Crystal	Symmetry	System	lab value	Theory	Mean atomic volume [A^3/atom]
TaVNi12In2	I4/mmm	-	-	PET-OMat-S (machine-learned potential)	12.3
Gd2S3-type yttria	-	under uniaxial strain of -1% in the [010] direction	unstrained Y2O3 (Ia-3): volume = 14.89 Å³/atom (diffraction)	PBEsol	12.5
Ir4PtNi	No. 6	-	-	r2SCAN	14.0
Ba3FeSn2O9	No. 164	under 10 GPa pressure	-	AM05	12.8
Zr3Ru3Si2Ge	No. 189	P-62m ordering, 50% unlike pairs	-	PBEsol	15.9
Cu3PtZn	No. 15	-	-	PET-OMat-S (machine-learned potential)	13.1
Cd2HgZnS4	No. 6	Pm ordering, 62% unlike pairs	-	SevenNet-0 (machine-learned potential)	24.9
KNbO3 (potassium niobate)	No. 221	under 4 GPa pressure	KNbO3 (P4mm) at ambient pressure: volume = 12.98 Å³/atom (diffraction)	LAK	13.1